First-principles data

platinum tin selenide PtSnSe3 (C2/m), sheared by +3.6% between the [100] and [010] axes by r2SCAN+rVV10 -> calculated minimum direct band gap 1.031 eV
indium aluminum antimonide In4Al3Sb7 (R3m), ordered, space group R3m, 29% unlike pairs by HSE -> calculated minimum direct band gap 0.940 eV
GaAl4NAs4 (Imm2) by HSE -> calculated minimum direct band gap 0.665 eV
antiferroelectric PbZrO3, (001) in-plane biaxial strain of +3%, no out-of-plane cell relaxation by HSE -> calculated minimum direct band gap 4.009 eV, reciprocal of the direction-averaged inverse hole effective mass 0.643 m_0, ΔE vs. the undeformed cell 14.60 meV per atom, half-trace of the in-plane stress tensor (compression negative) 5.152 GPa
KSbI4 (C2/m), -0.75% biaxial strain in the (100) plane by HSE06+D3 -> calculated minimum direct band gap 2.285 eV, ΔE vs. the undeformed cell 0.228 meV per atom, half-trace of the in-plane stress tensor (compression negative) -0.170 GPa
barium lanthanum oxide BaLa2O4 (Cmcm) by HSE -> calculated minimum direct band gap 3.932 eV
Cd2Nb2O7 (C2/m), on the lattice of Ca2Nb2O7 by DD-PBE0 -> calculated minimum direct band gap 5.493 eV
K2TeCl4Br2 (I4/mmm) by DD-RSH-CAM -> calculated minimum direct band gap 4.433 eV
CdB2O3F2 (P31m) by M05 -> calculated minimum direct band gap 6.352 eV
C16H4F6P2S2 (P-1) by DD-RSH-CAM -> calculated minimum direct band gap 3.257 eV
yttrium niobium vanadium oxide Y2NbVO8 (I-4m2) by mBJ -> calculated minimum direct band gap 4.207 eV
CuAgCdGeSe2Te2 (P1) by r2SCAN0 -> calculated minimum direct band gap 1.461 eV
lithium aluminum sulfide LiAlS2 (R3m) by LDA -> calculated minimum direct band gap 2.712 eV
yttrium silver selenide YAgSe2 (C2/m), at the lattice parameters of YAgS2 by HSE -> calculated minimum direct band gap 2.323 eV
LaAlTeSe (Pm), -0.75% uniaxial strain parallel to [010] by HSE -> calculated minimum direct band gap 1.220 eV, ΔE vs. the undeformed cell 0.357 meV per atom, uniaxial stress (+ tensile, − compressive) -0.549 GPa
ScOI (C2/m), (100) in-plane biaxial strain of -2% by HSE06+D3 -> calculated minimum direct band gap 3.452 eV, ΔE vs. the undeformed cell 9.533 meV per atom, half-trace of the in-plane stress tensor (compression negative) -3.371 GPa
ordered Sn0.5Ge0.5Se (Pm), +0.75% uniaxial strain parallel to [010] by r2SCAN+rVV10 -> calculated minimum direct band gap 1.059 eV
Ge3Si3N8 (R3), -0.75% biaxial strain in the (0001) plane by evGW0@r2SCAN -> calculated minimum direct band gap 5.393 eV
CsInZnSe2 (Cmme) by HSE -> calculated minimum direct band gap 0.541 eV
h-BN by GW (G0W0@PBEsol) -> calculated minimum direct band gap 5.136 eV [observed: BN (hexagonal layered, P63/mmc): smallest direct gap = 6.36 eV (film, 300 K, photocurrent excitation spectroscopy)]
ordered Ba1.5Sr0.5GeO3 (P-3m1), at the lattice parameters of Ba3SrSn2O6 by r²SCAN -> calculated minimum direct band gap 2.731 eV
MgGeO3 ilmenite, -1.5% uniaxial deformation along [1-100], cell otherwise fixed by optPBE-vdW -> calculated minimum direct band gap 3.959 eV [observed: unstrained MgGeO3 (Pbca): optical gap = 5.68 eV (polycrystal, 295 K, diffuse reflectance)]
ordered Cd0.5Mg0.5Se (P3m1) by r²SCAN -> calculated minimum direct band gap 1.800 eV
Cs2TiClBr5 (I4mm), at the lattice parameters of Cs2HfClBr5 by r²SCAN -> calculated minimum direct band gap 1.882 eV
CaS2C2O6Br6 (R-3) by HSE06+D3(BJ) -> calculated minimum direct band gap 4.542 eV
CO2-III (Cmce), (010) in-plane biaxial strain of +0.75% by HSE06+D3 -> calculated minimum direct band gap 8.755 eV, ΔE vs. the undeformed cell -0.091 meV per atom, half-trace of the in-plane stress tensor (compression negative) 0.103 GPa
Cs2SeCl2Br4 (I4/mmm) by LC-ωPBE -> calculated minimum direct band gap 7.638 eV
KNaZnCdSbP (P3m1) by LDA -> calculated minimum direct band gap 0.242 eV
Na2SnBrI3 (I4mm), P = 3 GPa by r2SCANh -> calculated minimum direct band gap 1.101 eV
gallium scandium nitride GaSc2N3 (Cmcm), ordered, space group Cmcm, 22% unlike pairs by HSE -> calculated minimum direct band gap 2.810 eV
stannite Cu2HgSiTe4 (I-42m), P = 1 GPa by evGW@r2SCAN -> calculated minimum direct band gap 0.625 eV
magnesium silver tin selenide MgAg2SnSe4 (I-4) by GGA-PBEsol -> calculated minimum direct band gap 0.191 eV